DFT results

HgZn5Se6 (Pm, monoclinic), biaxially strained by -1% in the (001) plane / HSE06@PBE / theoretical minimum vertical band gap: 1.603 eV
Ta5NbN6 (Imm2, orthorhombic) / PET-OMat-S (machine-learned potential) / formation enthalpy: -1.2 eV per atom
Pb2NbZrO6 (P4/mmm, tetragonal) / SevenNet-l3i5 (machine-learned potential) / formation enthalpy: -2.1 eV per atom
α-GeTe, biaxially strained by -0.8% in the (11-20) plane / CHGNet 0.3.0 (machine-learned potential) / average volume per atom: 27 Å^3/atom; vs experimental value: unstrained GeTe (Fm-3m): volume 27.27 Å³/atom (diffraction)
CdI2, sheet, -1% biaxial strain in its plane / DFT-r2SCAN / elastic strain energy: 1.645 meV atom⁻¹ / average in-plane stress σ_2D (+ tensile, − compressive): -0.402 N/m
KFe2S6 (Fd-3m, cubic), P = 8 GPa / DFT-PBE (remark: not the ground state) / average volume per atom: 18 Å^3/atom
SrCaZrTiO6 (P4_2/m, tetragonal) / WC (remark: doubtful: it includes the strain energy of another functional's geometry) / formation enthalpy: -3.4 eV per atom
cubic diamond (C) / DFT-PBEsol / lattice parameter a: 3.554 Å / crystal density: 3.555 g/cm³ / nearest-neighbor distance averaged over all atoms: 1.539 Å / shortest bond length from C to its first coordination sphere: 1.539 Å / longest C–neighbour distance in the first coordination sphere: 1.539 Å; vs experimental value: a = 3.567 Å (diamond, 298 K, recovered after high-pressure laser heating, powder XRD), density 3.5 g/cm³ (diamond (bort))
ordered Ge0.5Si0.5C (R3m, rhombohedral), biaxially strained by -0.5% in the (11-20) plane / DFT-PBEsol / lattice parameter a: 3.145 Å / lattice parameter c: 15.38 Å / crystal density: 4.701 g/cm³ / nearest-neighbor distance averaged over all atoms: 1.897 Å / shortest bond length from Ge to its first coordination sphere: 1.940 Å / longest Ge–neighbour distance in the first coordination sphere: 1.980 Å
SnMgO2 (Pm, monoclinic) / DFT-PBE / crystal density: 4.238 g/cm³ / nearest-neighbor distance averaged over all atoms: 2.052 Å / lattice parameter a: 5.121 Å / b-axis lattice constant: 3.608 Å / lattice parameter c: 11.14 Å / lattice parameter β (conventional cell): 91.97 degrees
HfSiSe (P4/nmm, tetragonal) / DFT-PBE / bulk elastic modulus: 109 GPa
AlCu (Pm-3m, cubic) / DFT-PBE / average volume per atom: 13 Å^3/atom; vs experimental value: AlCu (C2/m): volume 14.03 Å³/atom (diffraction)
Pb3HfZr2O9 (P3m1), +1.5% biaxial strain in the (0001) plane / DFT-PBEsol / hole effective mass m_h* harmonically averaged over directions: 0.857 mₑ / elastic strain energy: 5.063 meV atom⁻¹ / mean in-plane stress (negative in compression): 3.952 GPa
tetragonal BaO2 (I4/mmm, tetragonal), biaxially strained by +1.6% in the (100) plane / DFT-r2SCAN / theoretical bandgap: 2.7 eV
SiHfO4 (P4/nbm) / DFT-PBEsol / nearest-neighbor distance averaged over all atoms: 1.756 Å / lattice parameter a: 5.027 Å / lattice parameter c: 4.503 Å / Si-site bond length averaged over the 6 nearest neighbours: 1.968 Å
spinel Sn3N4 (Fd-3m), at 9 GPa / PET-MAD-S 1.6+D3(BJ) (machine-learned potential) / average volume per atom: 13 Å^3/atom